C4H4N2OS (P21/c): theory against experiment

Volume. Measurements give 10.84 Å³/atom (100 K, diffraction). Calculations give 10.54 Å³/atom with r2SCAN+rVV10.